{"compound": "HgGa₇", "space_group": "Fm3̄m", "method": "HSE06", "formation energy per atom [eV/atom]": 0.1}
{"compound": "PdPtGeSi", "space_group": "Pmc2₁", "method": "PBEsol+DMFT", "largest lasting magnetic moment of any d shell in the paramagnetic regime [μ_B]": 0.000, "maximum equal-time d-shell moment [μ_B]": 0.776, "ratio of the quasiparticle effective mass to the band mass": 1.007}
{"compound": "KNa₂VO₄", "space_group": "I4̄2m", "method": "r2SCAN+D3(BJ)", "lowest zone-centre optic mode frequency (negative when imaginary) [1/cm]": 138.0, "orientationally averaged electronic relative permittivity ε_r,∞": 2.748, "static refractive index n(0) averaged over directions": 1.658, "refractive index difference n_e − n_o": 0.007}
{"compound": "Au₂Ag₃", "space_group": "R3̄m", "method": "PBEsol", "remark": "without LO-TO splitting", "maximum zone-center phonon frequency (no LO-TO splitting) [1/cm]": 167}
{"compound": "SiSn", "space_group": "P63mc", "system": "at 4 GPa", "method": "PBEsol", "remark": "without LO-TO splitting", "maximum zone-center phonon frequency (no LO-TO splitting) [1/cm]": 365}
{"compound": "La2Zn3InAl4", "space_group": "Amm2", "method": "r2SCAN", "formation energy per atom [eV/atom]": -0.5}
{"compound": "RuNi", "space_group": "P3m1", "method": "r2SCAN", "out-of-plane (c-axis) ρλ product [10⁻¹⁶ Ω m²]": 8.618}
{"compound": "Mn₂RuAl₃", "space_group": "P4/mmm", "method": "HSE06", "calculated band gap E_g [eV]": 0.0}
{"compound": "Be₃HgS₃Se", "space_group": "P3m1", "method": "SevenNet-0+D3(BJ) (machine-learned potential)", "mean atomic volume [A^3/atom]": 17}
{"compound": "Tl₂PtBr₂Cl₄", "space_group": "I4/mmm", "method": "r2SCAN", "orientationally averaged electronic relative permittivity ε_r,∞": 4.351, "static refractive index n(0) averaged over directions": 2.086}
{"compound": "Bi2O2Se", "space_group": "I4/mmm", "method": "HSE06", "formation energy per atom [eV/atom]": -0.9, "experiment": "formation enthalpy = -437.7 kJ/mol (298 K, temperature dependence of measured decomposition pressure)"}
{"compound": "Sc₂S₂Te", "space_group": "Immm", "system": "(100)-plane biaxial strain: +4.5%", "method": "PBEsol", "E_strained − E_unstrained [meV per atom]": 32.67, "mean biaxial stress (tension positive) [GPa]": 4.653}
{"compound": "Ba₂NiPdO₆", "space_group": "P3m1", "method": "MN12-SX", "calculated band gap E_g [eV]": 3.4}
{"compound": "NbFe4", "space_group": "I4/mmm", "method": "TM", "mean atomic volume [A^3/atom]": 12}
{"compound": "Zr₅Co₄Cu", "space_group": "P4/mmm", "method": "PET-OMat-S (machine-learned potential)", "Hill-averaged shear modulus G_H [GPa]": 35.26, "E_Hill [GPa]": 96.81, "stiffness matrix element C11 [GPa]": 174.7, "stiffness matrix element C12 [GPa]": 106.8, "stiffness matrix element C13 [GPa]": 101.9, "stiffness matrix element C33 [GPa]": 170.9}
{"compound": "In₃GaSbPAs₂", "space_group": "Cm", "method": "SevenNet-l3i5 (machine-learned potential)", "bulk modulus B [GPa]": 47}